Calculated properties

At the r2SCAN+D3(BJ) level, wurtzite ZnSe (P63mc) shows a volume of 22.2 Å³/atom. When ZnSe (P63mc) is measured, the volume is 22.39 Å³/atom (diffraction).
At the GGA-PBEsol level, Au2Pb (Fd-3m) (+0.8% biaxial strain in the (001) plane) (remark: doubtful: the k-mesh, or the interpolation on it, may be too coarse; without LO-TO splitting) shows a highest zone-center phonon of 184 cm-1.
According to GGA-PBE, Lu4As3P (Pm-3m) (remark: doubtful) has a volume of 22.6 Å³/atom.
According to DFT-LDA, Ge2BiGaTe5 (P3m1) has a formation energy of -0.13 eV/atom.
According to GGA-PBE, CoNi3Si8 (Cmmm) has a density of states within about 0.4 eV of the Fermi level of 0.196 states/eV per atom.
At the GLLB-SC level, HfZrO4 (I41/a) shows a calculated band gap of 7.42 eV.
At the DFT-LDA level, TiW2Se6 (R-3) shows a density of states within about 0.2 eV of the Fermi level of 0.410 states/eV per atom.
According to rev-vdW-DF2, 3R graphite (C) has a volume of 8.7 Å³/atom. Experimentally, C (R-3m) has a volume of 8.74 Å³/atom (diffraction).
At the GGA-PBEsol level, LaScTa2O8 (Cm) (-0.75% uniaxial strain parallel to [001]) shows an energy relative to the unstrained cell of 0.374 meV/atom and a uniaxial stress, positive in tension of -1.027 GPa.
At the rVV10 level, TlSbSeTe (Pmm2) shows a density of 7.125 g/cm³, a mean distance to the nearest neighbour of 3.089 Å, a lattice constant a of 4.427 Å, a lattice constant b of 6.227 Å, a lattice constant c of 13.51 Å and a mean distance from the Se site to its 6 nearest neighbours of 3.095 Å.
According to GGA-PBE, HfZrSe4 (P21/m) has a calculated band gap of 0.83 eV.
According to GGA-PBEsol, ZnCdSe2 (P3m1) has a density of 5.541 g/cm³, a mean distance to the nearest neighbour of 2.491 Å, a lattice constant a of 4.124 Å, a lattice constant c of 6.830 Å and a mean distance from the Zn site to its 4 nearest neighbours of 2.479 Å.
At the DFT-LDA level, ZrSiN2O (Cm) (lattice parameters set to GeSiN2O values) shows a calculated band gap of 2.79 eV.
According to r²SCAN, Y3InC (Pm-3m) (+1.2% biaxial strain in the (110) plane) has an energy relative to the unstrained cell of 4.025 meV/atom and a mean in-plane stress, positive in tension of 2.281 GPa.
According to r²SCAN, Nb3WO8 (C2/m) (-1.5% biaxial strain parallel to (001)) has a volume of 11.4 Å³/atom.
At the GGA-PBEsol level, ZnSO4 (I-4) shows a static dielectric constant of 4.8.